First-principles data

β-magnesium dichloride
functional: PET-OMat-S+D3(BJ) (machine-learned potential)
average volume per atom: 22.0 Å^3/atom
observed: volume 22.68 Å³/atom (diffraction)

PbSiC2 (space group P3m1), -2% biaxial strain in the (0001) plane
functional: DFT (PBE)
a: 3.339 angstrom
lattice constant c: 5.742 angstrom
theoretical density: 7.769 g/cm^3
⟨dNN⟩: 1.970 angstrom
min. Pb–1NN distance: 2.177 angstrom
longest Pb–X distance (X = first-shell neighbor): 2.321 angstrom